Computed values

crystal	symmetry	case	method	remark	result	experimental value
BaCu2S2	#139	-	DFT (r2SCAN)	-	average volume per atom 19.1 Å^3/atom	BaCu2S2 (Pnma): volume = 19.51 Å³/atom (diffraction)
Hf2CrMn	#225	-	hybrid DFT (HSE06)	-	net spin moment 0.74 Bohr magnetons per atom	-
CrCoPt2	#123	+1.5% isotropic strain within the (001) plane	DFT-PBEsol	doubtful	net spin moment 0.28 Bohr magnetons per atom	-
C26H34N4	P-1	at 2 GPa	r²SCAN+rVV10	-	average electron effective mass 1.92 m_e	-
rhombohedral GeTe	-	shear strain of +3% between the [1-100] and [11-20] directions	hybrid DFT (HSE06)	-	calculated energy band gap 0.46 eV	unstrained GeTe (distorted rock salt, R3m): band gap = 0.6 eV
Ru2As3P	#6	-	MVS	-	median photon energy of the optical transitions 3.873 eV	-
LiRhS2	#166	-	PET-OMat-S (machine-learned potential)	-	C44 14.06 GPa; ν_VRH 0.330; polycrystalline P-wave velocity 4.856 km/s; polycrystalline shear wave velocity 2.448 km/s; Θ_D (elastic) 324.6 K	-
LaCoC2	P4/nmm	on the lattice of ScCoC2	DFT (r2SCAN)	-	average nearest-neighbour interatomic distance 1.777 Å; mean La-site bond distance (CN = 5) 2.387 Å	-
PtNi7	#187	-	BEEF-vdW	-	net spin moment 0.59 Bohr magnetons per atom	-
B3N2As	#155	-1.5% isotropic strain within the (0001) plane	GFN1-xTB (tight binding)	doubtful: it relaxed to a cell whose proportions differ from the given one's by over 8%	calculated minimum vertical band gap 1.754 eV	-
Ti6RhCu	#139	-	DFT-PBEsol	-	density of states within about 0.2 eV of the Fermi energy 0.961 states/eV per atom	-
La3AsS	#11	-	DFT (r2SCAN)	-	density of states within about 0.2 eV of the Fermi energy 0.874 states/eV per atom	-
Sc4CP2	#139	-	PET-OMat-S (machine-learned potential)	-	C44 35.85 GPa; ν_VRH 0.283; polycrystalline P-wave velocity 7.108 km/s; polycrystalline shear wave velocity 3.909 km/s; Θ_D (elastic) 496.1 K	-
CdBiAsO5	#2	-3% isotropic strain within the (001) plane	MACE-MPA-0 (machine-learned potential)	-	strain energy E_s 8.111 meV atom⁻¹; average in-plane normal stress (+ tensile, − compressive) -2.907 GPa	-
Mn2AlB2 MAB phase	-	+1.2% isotropic strain within the (100) plane	DFT (LDA)	-	density of states within about 0.2 eV of the Fermi energy 0.551 states/eV per atom; spin polarization around the Fermi energy 35.92 %; max. atomic spin moment m_s 0.482 Bohr magnetons	unstrained Mn2AlB2 (Cmmm): ordered moment = 0.71 μB (for Mn, 1.6 K, neutron powder diffraction)
Zr3TiS8	#215	-	r²SCAN-L	-	average volume per atom 20.1 Å^3/atom	-
Sc2Te3	Fddd	-	hybrid DFT (HSE06)	-	calculated energy band gap 0.67 eV	-
RbNa2Au3BiP	#160	-	hybrid DFT (HSE06)	-	calculated minimum vertical band gap 1.074 eV	-
CaSn2Te3	#164	+2% isotropic strain within the (0001) plane	DFT (LDA)	-	average volume per atom 31.3 Å^3/atom	-
Bi2TeO6	#64	(100) plane strained biaxially by -3%, remaining dimensions unchanged	MACE-MPA-0+D3(BJ) (machine-learned potential)	-	strain energy E_s 23.98 meV atom⁻¹; average in-plane normal stress (+ tensile, − compressive) -10.02 GPa	-
Ta2TiWCo8	#115	pressure: 2 GPa	DFT (LDA)	-	density of states within about 0.4 eV of the Fermi energy 1.572 states/eV per atom; spin polarization around the Fermi energy -7.02 %; max. atomic spin moment m_s 0.269 Bohr magnetons	-
Na7Ag5Sb4O16	#3	-	hybrid DFT (HSE06)	-	calculated energy band gap 1.88 eV	-
Tl3Bi	#194	-	DFT (r2SCAN)	-	calculated energy band gap 0.00 eV	-
Mg2TaN3	#15	+1.5% [010] uniaxial strain, lateral dimensions fixed	hybrid DFT (HSE06)	-	calculated energy band gap 2.67 eV	-